First-principles data

Task: estimate the PET-OMAD-S (machine-learned potential) result for gallium arsenide (GaAs).
Answer: cell volume per atom 22.7 A^3/atom
Measurements on GaAs (F-43m) find a volume of 22.59 Å³/atom (diffraction).

Task: estimate the DFT-LDA result for cesium lithium niobium oxide (CsLiNb₂O₆) (No. 146) (remark: doubtful: this method may have relaxed the cell to another structure than the given one).
Answer: CBM effective mass 3.07 m₀

Q: What does PBE0 give for SnGeO₄ (No. 109)?
A: The theoretical band-gap energy is 3.60 eV.

Q: What does r2SCAN+D3(BJ) give for In₃B₅N₈ (No. 156)?
A: The ΔEf is 0.12 eV atom⁻¹.

Q: What does GGA-PBE give for MgZn3O4 (R3m) (-1% biaxial strain in the (10-10) plane)?
A: The theoretical lowest direct bandgap is 1.024 eV.
Measurements on Mg0.25Zn0.75O (alloy, wurtzite, P63mc) find a band gap of 3.8 eV (film, 300 K, optical absorption).

Q: What does CHGNet 0.3.0 (machine-learned potential) give for t-ZrO₂?
A: The cell volume per atom is 11.7 A^3/atom.
When it is measured, the volume is 11.16 Å³/atom (diffraction).

Q: What does GGA-PBE give for lead germanide (PbGe₇) (No. 156) (+2% uniaxial strain along [0001], other dimensions held)?
A: The DOS near EF (about ±0.2 eV) is 0.156 states/eV per atom, the ΔE vs. the undeformed cell is 3.552 meV atom⁻¹ and the uniaxial stress σ (positive in tension) is 2.164 GPa.

Q: What does r2SCAN+rVV10 give for zinc cadmium copper oxide (ZnCdCuO₃) (No. 99)?
A: The cell volume per atom is 12.5 A^3/atom.

Task: estimate the GGA-PBEsol result for Ta₂Nb₄AsP₅ (No. 44) (+1.5% biaxial strain in the (001) plane, other dimensions held).
Answer: average nearest-neighbor distance 2.543 Å, d_min(Nb–first shell) 2.529 Å and distance from Nb to its farthest first-shell neighbor 2.621 Å

Task: estimate the GGA-PBE result for L12 ScAl₃ (on the lattice of ScGa3).
Answer: average nearest-neighbor distance 2.916 Å and avg. NN distance at the Al site (12 neighbors) 2.916 Å

Q: What does PET-MAD-S 1.6 (machine-learned potential) give for Ge₃Sn (No. 115)?
A: The ΔEf is 0.04 eV atom⁻¹.

Task: estimate the GGA-PBE result for YAl5N6 (P3m1) (+4.5% biaxial strain in the (11-20) plane, other dimensions held).
Answer: CBM effective mass 0.28 m₀

Task: estimate the GGA-PBE result for scandium niobium oxide (ScNbO₄) (No. 115) (at 16 GPa).
Answer: change in cell volume -7.770 %

Q: What does LAK give for HfGeSi₂O₈ (No. 119)?
A: The theoretical lowest direct bandgap is 2.490 eV.

Task: estimate the SevenNet-0+D3(BJ) (machine-learned potential) result for CH (No. 164).
Answer: cell volume per atom 5.9 A^3/atom

Task: estimate the GGA-PBE result for NbCo₂ intermetallic (No. 164).
Answer: cell volume per atom 13.7 A^3/atom
Experiment gives NbCo2 (Fd-3m) a volume of 12.95 Å³/atom (diffraction).

Q: What does PET-OMat-S (machine-learned potential) give for Li₂AgAl intermetallic (No. 216)?
A: The cell volume per atom is 15.7 A^3/atom.
Experiment gives Li2AgAl (F-43m) a volume of 16.00 Å³/atom (diffraction).

Q: What does GGA-PBE give for Li₄PdCdAl₂ intermetallic (No. 160)?
A: The ΔEf is -0.37 eV atom⁻¹.

Q: What does DFT-LDA give for AlB5N6 (Cm) (-3.6% biaxial strain in the (100) plane, other dimensions held)?
A: The average nearest-neighbor distance is 1.531 Å, the d_min(N–first shell) is 1.464 Å and the distance from N to its farthest first-shell neighbor is 1.786 Å.

Q: What does r2SCAN+rVV10 give for Si₂GeSn (No. 8) (-3.6% uniaxial strain along [100])?
A: The DOS near EF (about ±0.4 eV) is 0.104 states/eV per atom.

Task: estimate the GGA-PBE result for indium gallium aluminum selenide (InGaAl₂Se₆) (No. 146).
Answer: crystallographic density Dx 5.197 g/cm³, average nearest-neighbor distance 2.580 Å, cell parameter a 6.638 Å, lattice constant c 17.89 Å and avg. NN distance at the Se site (4 neighbors) 2.655 Å

Task: estimate the PET-OMat-S (machine-learned potential) result for InAlPAs (No. 160) (remark: without LO-TO splitting).
Answer: highest Γ-point phonon frequency 362 cm^-1

Q: What does GGA-PBEsol give for tantalum arsenide (TaAs) (No. 109)?
A: The cell volume per atom is 17.1 A^3/atom.

Q: What does r2SCAN+D4 give for β-InSe (P63/mmc) (+1.6% biaxial strain in the (0001) plane) (remark: without LO-TO splitting)?
A: The highest Γ-point phonon frequency is 221 cm^-1.
In experiments on unstrained InSe (P63/mmc), the highest zone-centre phonon is 227 cm⁻¹ (micro-Raman at room temperature).